How well do first-principles methods describe CeAgGe (P63mc)?

Volume
- calculated, HISS: 23.41 Å³/atom
- calculated, r2SCAN meta-GGA: 23.15 Å³/atom
- calculated, HSE06 hybrid DFT: 23.4 Å³/atom
- calculated, MACE-MPA-0 (machine-learned potential): 22.83 Å³/atom
- calculated, rev-vdW-DF2: 22.2 Å³/atom
- calculated, DFT (PBEsol): 21.56 Å³/atom
- calculated, PET-OMat-S (machine-learned potential): 23.05 Å³/atom
- expt.: 22.98 Å³/atom (diffraction)

Lattice constant a
- calculated, DFT (PBEsol): 4.498 Å
- expt.: 4.544 Å (diffraction)

Lattice constant c
- calculated, DFT (PBEsol): 7.365 Å
- expt.: 7.711 Å (diffraction)